Within r²SCAN, the MnP-type RhSb (011) surface is found to have an E_surf of 0.9 J/m2.

orthorhombic GeSi2Se6 (Fdd2) was studied in r2SCAN+rVV10, with faces that a learned potential relaxed and DFT didn't, where its energy of formation of a 5 nm nanocrystal based on surface slabs optimised with an ML potential instead of DFT equals -0.336 eV atom⁻¹.

the monoclinic Mg4ZnO5 (31-2) surface (C2/m) was studied in r²SCAN, where its E_surf equals 1.0 J/m2.

tetragonal Ta3Tc (P4/mmm) was studied in r²SCAN, where its shear modulus equals 106 GPa and its E equals 276 GPa.

triclinic Bi14MoO24 (P1) was studied in r²SCAN, where its self-trapped hole level depth equals 1.56 eV and its E_ST(h⁺) equals 0.625 eV.

Within B3LYP, PbCd15Se16 (Im-3m) is found to have a density of 6.64 g/cm3 and an energy relative to the most stable decomposition products of 223 meV atom⁻¹.

Measurements on La2Ti2O7 (monoclinic layered perovskite, P21) find a density of 5.78 g/cm³ (theoretical density from unit cell). Measurements on La2Ti2O7 (monoclinic perovskite, P21) find a band gap of 3.8 eV. pyrochlore La2Ti2O7 (Fd-3m) was studied in HSE, where its calculated minimum direct band gap equals 4.47 eV, its density equals 5.75 g/cm3 and its energy relative to the most stable decomposition products equals 60 meV atom⁻¹.

the tetragonal GdPd2Si2 (116) surface (I4/mmm) was studied in r²SCAN, where its E_surf equals 1.5 J/m2.

Within QSGW with the vertex, tetragonal AgIn2SbTe2 (I-4m2) is found to have a vertex-corrected QSGW band gap of 0.62 eV and a lowest direct QP bandgap (QSGW incl. vertex correction) of 0.62 eV.

monoclinic Ge2MoO6 (C2/c) was studied in r2SCAN+U, where its site magnetic moment (max.) equals 1.07 Bohr magnetons, its volume magnetization μ_0M equals 0.20 T and its energetic preference for ferromagnetism over the lowest-lying alternative ordering equals 1 meV per magnetic atom.

orthorhombic Sm3NS3 (Pnma) was studied in G0W0@r2SCAN (remark: 4f levels left out), where its minimum direct G0W0 band gap (r2SCAN starting point) equals 2.50 eV and its difference between the direct and fundamental band gaps (G0W0 from r2SCAN) equals 0.00 eV.

the cubic Nb3Sb2Te5 (100) surface (I-43m) was studied in r²SCAN, where its work function Φ equals 4.8 eV.

rhombohedral ZnGaPS (R3m) was studied in HSE, where its calculated minimum direct band gap equals 2.85 eV and its calculated energy gap including spin-orbit interaction equals 2.74 eV.

Within evGW0, tetragonal Ag2HgGeSe4 (I-4) is found to have a calculated band-gap energy of 0.7 eV.

orthorhombic YPt2Au3 (Imm2) was studied in r²SCAN, where its equilibrium crystal shape (ECS) elongation equals 1.01, its flatness of the crystal's equilibrium form equals 1.1, its weighted surface energy of the Wulff shape equals 1.26 J/m2, its formation energy ΔE_f for a 5 nm crystallite equals -0.464 eV atom⁻¹ and its equilibrium crystal shape (ECS) sphericity Ψ equals 0.96.

tetragonal Ga2GeSe (I-42d) was studied in DD-r2SCANH with spin-orbit coupling, where its calculated band-gap energy equals 1.1 eV.

Within BEEF-vdW against the same mixture relaxed again, hexagonal La2NiSb2 (P63/mmc) (compare: mixture) is found to have a ΔE vs. competing-phase mixture (BEEF-vdW) of -7 meV atom⁻¹.

In experiments on VPd3 (I4/mmm), the volume is 14.34 Å³/atom (diffraction). TiAl3-type VPd3 was studied in r²SCAN, where its volume per atom equals 15 A^3/atom.

Within r2SCAN+U+rVV10, trigonal Mg2Sc2Ti2O9 (P-3c1) is found to have a magnetic moment per atom of 0.0 μB per atom.

Within r2SCAN+rVV10, orthorhombic LaMgI5 (Cmcm) is found to have a compression modulus of 18 GPa.

Within r2SCAN+rVV10, the monoclinic AgCuIn2Te2Se2 (110) surface (C2) is found to have an E_surf of 0.5 J/m2.

Within r²SCAN, Tm7IrS5 (Cmc21) (remark: 4f moments left out) is found to have a magnetic moment per atom of 0.0 μB per atom.

Within r²SCAN, the hexagonal Th5Pb4 (30-34) surface (P63/mcm) is found to have a work function Φ of 3.5 eV.

Within r²SCAN, orthorhombic YTi2N3 (Immm) is found to have a compression modulus of 235 GPa.